DFT results

We ran HSE06 hybrid DFT on Rb2Li2ThO4 (space group C2/m) and found that its calculated energy gap is 4.18 eV.
When Rb$_{2}$SrIn (space group #123) is calculated with HISS+SOC (remark: doubtful), the density of states within about 0.2 eV of the Fermi energy is 1.172 states/eV per atom and the mean Fermi speed is 2.543 10⁵ m/s.
We ran DFT (PBEsol) on RbPtO6I (space group P312) and found that its volume is 16.5 Å3/atom.
We ran r2SCAN meta-GGA on LiSrCuCl$_{6}$ (space group #149) (remark: doubtful) and found that its directionally averaged hole effective mass (harmonic mean) is 4.834 m0.
When LiBiTe$_{2}$ (space group #166) is calculated with DFT-LDA, the frequency of the lowest Γ-point optical mode (negative values denote imaginary frequencies) is 71.22 cm⁻¹.
When SnGe3C2 (space group P3m1) is calculated with M06-SX, the calculated energy gap is 0.00 eV.
Measurements on AgNCO (P21/m) find a volume of 14.89 Å³/atom (diffraction). When AgNCO (space group P21/m) is calculated with r2SCAN+D3(BJ), the volume is 14.2 Å3/atom.
We ran r2SCAN meta-GGA on BaLa$_{3}$ (space group #123) and found that its volume is 41.8 Å3/atom.
We ran PBE0@PBE on alpha-anhydrous beryllium sulfate and found that its calculated lowest direct bandgap is 10.00 eV.
We ran HSE06 hybrid DFT on TaGe (space group #63) (on the lattice of HfGe) (remark: doubtful) and found that its mean Fermi speed is 6.168 10⁵ m/s.
We ran r2SCAN+D3(BJ) on Rb$_{3}$WO$_{3}$F$_{3}$ (space group #146) and found that its mean clamped-ion dielectric constant is 2.410, its directionally averaged long-wavelength refractive index is 1.552 and its linear birefringence (e-ray index minus o-ray index) is -0.058.
When strontium thioaluminate (space group #97) (+1.6% biaxial strain in the (110) plane, other dimensions held) is calculated with DFT (PBEsol), the frequency of the lowest Γ-point optical mode (negative values denote imaginary frequencies) is 61.13 cm⁻¹, the mean clamped-ion dielectric constant is 4.757 and the directionally averaged long-wavelength refractive index is 2.181.
We ran r2SCAN meta-GGA on Zr$_{3}$MoW$_{2}$Si$_{3}$ (space group #38) (remark: doubtful) and found that its bulk resistivity at room temperature is 143.3 μΩ-cm.
We ran r2SCAN+SOC on HfTaN (space group #65) and found that its volume is 14.3 Å3/atom.
When Al$_{2}$SiS (space group #122) is calculated with DFT (PBEsol), the heat of formation is -0.34 eV atom⁻¹.
We ran HSE06 hybrid DFT on Mg$_{4}$IrRhSn$_{2}$ (space group #187) (remark: doubtful: it includes the strain energy of another functional's geometry) and found that its heat of formation is -0.53 eV atom⁻¹.